Computed values

GGA-PBEsol gives Cd<sub>4</sub>ZnS<sub>2</sub>Se<sub>3</sub> (space group Imm2, orthorhombic) a volume of 25.5 Å³/atom.
MACE-MPA-0 (machine-learned potential) predicts that the mercury zinc telluride HgZnTe<sub>2</sub> (space group P-4m2, tetragonal) has a volume of 33.3 Å³/atom.
r²SCAN gives intermetallic TiTaNb<sub>2</sub>Ir<sub>8</sub> (space group R3m, rhombohedral) a density of states within about 0.4 eV of the Fermi level of 0.970 states/eV per atom.
MACE-MPA-0 (machine-learned potential) predicts that the magnesium cadmium zinc sulfide MgCdZn<sub>2</sub>S<sub>4</sub> (space group P3m1, trigonal) ((0001)-plane biaxial strain: +1%) has an energy relative to the unstrained cell of 1.474 meV/atom and a mean in-plane stress, positive in tension of 1.040 GPa.
When unstrained HfW2 (Fd-3m) is measured, the volume is 18.28 Å³/atom (diffraction). PET-OMat-S (machine-learned potential) gives cubic Laves phase HfW<sub>2</sub> (+2% uniaxial strain parallel to [111]) a volume of 18.6 Å³/atom.
PBE+D3(BJ) gives ZrSSe (space group P3m1) a bulk modulus of 38 GPa.
PET-MAD-S 1.6 (machine-learned potential) gives the indium gallium aluminum sulfide InGaAl2S6 (space group R3) a formation energy of -0.95 eV/atom.
GGA-PBEsol gives HfSi4C5 (space group P3m1) (remark: doubtful: it includes the strain energy of another functional's geometry) a formation energy of -0.13 eV/atom.